{"formula": "LiSbTe2", "sg": "R-3m", "xc": "HSE06@PBE", "computed VBM–CBM gap [eV]": 1.04}
{"formula": "GeSnO2", "sg": "Cmc2_1", "xc": "LAK", "remark": "doubtful: it includes the strain energy of another functional's geometry", "ΔEf [eV atom⁻¹]": -1.18}
{"formula": "L10 NiFe", "sg": "P4/mmm", "case": "-0.75% uniaxial strain along [001]", "measured": "unstrained NiFe (P4/mmm): volume 11.49 Å³/atom (diffraction)", "xc": "PET-OMat-S (machine-learned potential)", "average volume per atom [Å^3/atom]": 11.2}
{"formula": "Mo2NbTaS8", "sg": "Imm2", "case": "+1% isotropic strain within the (010) plane", "xc": "PBE+D3(BJ)", "remark": "doubtful", "electronic density of states near the Fermi level (within about 0.4 eV) [states/eV per atom]": 0.347}
{"formula": "Cu3Co3Mg2C2", "sg": "P-4m2", "case": "external pressure of 7.5 GPa", "xc": "r²SCAN", "lattice constant a [Å]": 3.780, "c-axis lattice parameter [Å]": 7.508, "ρ [g/cm^3]": 6.813, "mean nearest-neighbour distance [Å]": 2.028, "minimum distance from Mg to its nearest neighbors [Å]": 2.591, "longest center-to-vertex distance in the Mg coordination polyhedron [Å]": 2.738}
{"formula": "MgGeO2", "sg": "P4mm", "xc": "rev-vdW-DF2", "lattice constant a [Å]": 3.774, "c-axis lattice parameter [Å]": 4.363, "ρ [g/cm^3]": 3.445, "mean nearest-neighbour distance [Å]": 2.001, "minimum distance from Mg to its nearest neighbors [Å]": 1.968, "longest center-to-vertex distance in the Mg coordination polyhedron [Å]": 1.968}
{"formula": "Sc6MgCdC2", "sg": "Fm-3m", "case": "+3% biaxial strain in the (001) plane", "xc": "MACE-MPA-0 (machine-learned potential)", "total energy per atom referenced to zero strain [meV/atom]": 16.09, "⟨σ∥⟩ (tension positive) [GPa]": 4.254}
{"formula": "Nb3Ta3Br16", "sg": "Cm", "xc": "SevenNet-l3i5+D3(BJ) (machine-learned potential)", "average volume per atom [Å^3/atom]": 25.5}
{"formula": "Cd2PI", "sg": "R3m", "case": "-0.5% isotropic strain within the (0001) plane", "xc": "PBE+D3(BJ)", "out-of-plane strain ε⊥ for the (0001) orientation [%]": 0.294}
{"formula": "AlGaPSb", "sg": "R3m", "xc": "PBEsol", "remark": "doubtful", "average electron effective mass [m_0]": 0.28}
{"formula": "BiSbI6", "case": "2D sheet", "xc": "LDA", "IP [eV]": 6.39}
{"formula": "LiMo3O4", "sg": "Cmmm", "case": "at 20 GPa", "xc": "revTPSS", "electronic density of states near the Fermi level (within about 0.2 eV) [states/eV per atom]": 0.413}